First-principles data

We ran r²SCAN on UGe3 (uranium germanide) (Pm-3m, cubic) and found that its volume is 18.3 Å3/atom. Measurements on UGe3 (Pm-3m) find a volume of 18.60 Å³/atom (diffraction).
We ran rVV10 on intermetallic PuRh3 (Pm-3m, cubic) ((110) in-plane biaxial strain of +1%) and found that its volume is 16.6 Å3/atom. Measurements on unstrained PuRh3 (Pm-3m) find a volume of 16.11 Å³/atom (diffraction).
We ran PBEsol on Al2Cr2C3 (aluminum chromium carbide) (C2/m, monoclinic) and found that its volume is 10.2 Å3/atom.
When Sr4Ru2CoNiSi4 (Fmm2, orthorhombic) is calculated with MACE-MPA-0 (machine-learned potential), the volume is 24.0 Å3/atom.
When BaCdAsF (P4/nmm, tetragonal) (+0.75% uniaxial deformation along [001]) is calculated with LDA, the volume is 21.9 Å3/atom.
When zinc-blende CdSe (F-43m, cubic) (+0.75% uniaxial deformation along [111]) is calculated with r²SCAN, the volume is 29.0 Å3/atom. Experimentally, unstrained CdSe (P63mc) has a volume of 28.05 Å³/atom (diffraction).
When intermetallic Ru4ZnGa5 (P4/mmm, tetragonal) is calculated with r²SCAN+SOC, the volume is 13.7 Å3/atom.
When Nb3TiSi2Sn2 (P-6m2, hexagonal) is calculated with PBEsol, the volume is 18.6 Å3/atom.
When PtPd2NiGe4 (platinum palladium nickel germanide) (Pm, monoclinic) (+1.5% uniaxial deformation along [001]) is calculated with r²SCAN, the volume is 15.6 Å3/atom.
When FeNi2Ge (iron nickel germanide) (Fm-3m, cubic) is calculated with SevenNet-0 (machine-learned potential), the volume is 11.9 Å3/atom.
When Se (Cmme, orthorhombic) (at a pressure of 4.5 GPa) is calculated with rVV10, the volume is 23.2 Å3/atom. Measurements on Se (P21/c) at ambient pressure find a volume of 28.47 Å³/atom (173 K, diffraction).
When Cs2UO4 (cesium uranium oxide) (I4/mmm, tetragonal) is calculated with PBEsol, the volume is 20.2 Å3/atom.
We ran BEEF-vdW on intermetallic RuCuAl4 (C2/m, monoclinic) and found that its volume is 14.3 Å3/atom.
We ran rVV10 on C28H16N2 (C2/c, monoclinic) and found that its volume is 10.0 Å3/atom. In experiments on it, the volume is 10.38 Å³/atom (190 K, diffraction).
When CaCrRh2 (P4/mmm) (at 12 GPa) is calculated with SevenNet-l3i5 (machine-learned potential), the volume is 15.1 Å3/atom.
When BiSbSe4 (C2/m, monoclinic) is calculated with rev-vdW-DF2, the volume is 26.9 Å3/atom.
When C5F3BrOS (P2_1/c, monoclinic) is calculated with HSE06+D3, the volume is 16.9 Å3/atom.
When Rb2Li4Ac2BiSb3 (Cm, monoclinic) is calculated with HSE06, the volume is 32.4 Å3/atom.
We ran PBEsol on wolframite InTaO4 (P2/c) (-0.5% biaxial strain in the (001) plane) and found that its volume is 12.0 Å3/atom. Measurements on unstrained InTaO4 (P2/c) find a volume of 11.98 Å³/atom (diffraction).
We ran LDA on PbCdSn2Te4 (lead cadmium tin telluride) (P2/m, monoclinic) and found that its volume is 29.6 Å3/atom.
We ran PET-OMat-S (machine-learned potential) on Na2AgAuS2 (sodium silver gold sulfide) (P-6m2, hexagonal) and found that its volume is 21.5 Å3/atom.
We ran PET-MAD-S 1.6 (machine-learned potential) on intermetallic Rh7Sn3 (C2/m, monoclinic) (at a pressure of 6 GPa) and found that its volume is 15.0 Å3/atom.
When intermetallic DyEu2Fe6Sn5 (Immm, orthorhombic) is calculated with PBE+U, the volume is 20.4 Å3/atom.
We ran PBEsol on TaSi2 (tantalum silicide) (Pnma, orthorhombic) and found that its volume is 15.1 Å3/atom. As measured, TaSi2 (P6422) has a volume of 14.47 Å³/atom (diffraction).
We ran PBEsol on intermetallic PuGa (I4/mmm, tetragonal) (+2.25% uniaxial deformation along [110]) and found that its volume is 20.5 Å3/atom.
When Sr2SnI6 (strontium tin iodide) (R-3m, rhombohedral) is calculated with rev-vdW-DF2, the volume is 43.8 Å3/atom.
We ran r²SCAN on intermetallic TaPd (P4/nmm, tetragonal) and found that its volume is 16.4 Å3/atom.
When LiPbTeF (P4/nmm, tetragonal) is calculated with PBEsol, the volume is 21.4 Å3/atom.
We ran r²SCAN on Mg4HgO5 (C2/m) and found that its volume is 10.4 Å3/atom.
When Ge3O4 (Pbam, orthorhombic) is calculated with MS-PBEl, the volume is 13.0 Å3/atom.
When B6Sb (R-3m, rhombohedral) is calculated with optB88-vdW, the volume is 10.4 Å3/atom.
We ran r²SCAN+rVV10 on CTi2 (P-3m1) and found that its volume is 13.2 Å3/atom.